Simulation summary

1. CaHgUBr6 (P-31c, no. 163): r²SCAN+rVV10 mean atomic volume 41.0 A^3/atom
2. NiPt6Ga (P4/mmm, no. 123): r²SCAN mean atomic volume 14.7 A^3/atom
3. Cu3Mn4ThO12 (Im-3): r²SCAN+U mean atomic volume 10.0 A^3/atom [observed: volume = 9.96 Å³/atom (diffraction)]
4. Sc3Au2In (P4/mmm, no. 123): r²SCAN mean atomic volume 20.4 A^3/atom
5. In5Te (Cmmm): r²SCAN mean atomic volume 28.4 A^3/atom
6. La3Au4Zn4 (Immm, no. 71): r²SCAN mean atomic volume 22.4 A^3/atom
7. EuAl2Ge2 (P-3m1, no. 164): r²SCAN mean atomic volume 22.1 A^3/atom [observed: volume = 22.51 Å³/atom (293 K, diffraction)]
8. Rb3Pb2CuCl9 (P-3m1): r²SCAN+rVV10 mean atomic volume 29.8 A^3/atom
9. Ni2PtSe4 (P-1, no. 2): r²SCAN mean atomic volume 18.3 A^3/atom
10. Mg4PdSn3 (P4/mmm, no. 123): r²SCAN mean atomic volume 21.4 A^3/atom
11. Mn2Fe3W(PO4)6 (R3, no. 146): r²SCAN+U mean atomic volume 12.5 A^3/atom
12. Mn2P2O7 (P21/c): r²SCAN+U mean atomic volume 11.4 A^3/atom [observed: Mn2P2O7 (C2/m): volume = 11.45 Å³/atom (diffraction)]
13. La3Ni4Ga2 (C2/m, no. 12): r²SCAN mean atomic volume 19.6 A^3/atom [observed: volume = 19.89 Å³/atom (diffraction)]
14. KI2 (C2/m, no. 12): r²SCAN+rVV10 mean atomic volume 45.8 A^3/atom
15. CsAgFeF6 (Pnma, no. 62): r²SCAN+U mean atomic volume 16.3 A^3/atom [observed: volume = 16.27 Å³/atom (diffraction)]
16. LaNi3Cu (Imma): r²SCAN mean atomic volume 16.1 A^3/atom
17. MgCu5Zn2 (P4/mmm, no. 123): r²SCAN mean atomic volume 12.7 A^3/atom
18. KHg2MnCl8 (P-1, no. 2): r²SCAN+U+rVV10 mean atomic volume 25.4 A^3/atom
19. TiFe2Co3 (Cmmm): r²SCAN mean atomic volume 12.1 A^3/atom
20. Ba3CdRe2O9 (P-3m1, no. 164): r²SCAN mean atomic volume 14.0 A^3/atom
21. Ca8CuAg2 (Cm): r²SCAN mean atomic volume 33.6 A^3/atom
22. Dy4Ir7Ge6 (Im-3m): r²SCAN mean atomic volume 17.1 A^3/atom
23. BaNiGa2 (Cmcm): r²SCAN mean atomic volume 21.9 A^3/atom
24. KLi2PaBr8 (C2/m, no. 12): r²SCAN+rVV10 mean atomic volume 33.4 A^3/atom
25. Tm3Al2 (P42/mnm, no. 136): r²SCAN mean atomic volume 24.5 A^3/atom
26. C24H28F10N2O6 (P-1, no. 2): r²SCAN+rVV10 mean atomic volume 9.1 A^3/atom
27. Y2AuGe2 (P4/mbm, no. 127): r²SCAN mean atomic volume 21.3 A^3/atom
28. LaRh5Sn2 (Immm, no. 71): r²SCAN mean atomic volume 18.8 A^3/atom
29. Ba2Pd3PtAs4 (P-4m2, no. 115): r²SCAN mean atomic volume 21.2 A^3/atom
30. Rb2PuBr6 (Fm-3m): r²SCAN+U mean atomic volume 36.8 A^3/atom
31. YPt7Bi2P2 (I4/mmm): r²SCAN mean atomic volume 19.6 A^3/atom
32. Zr3Zn2Al (P4/mmm, no. 123): r²SCAN mean atomic volume 18.6 A^3/atom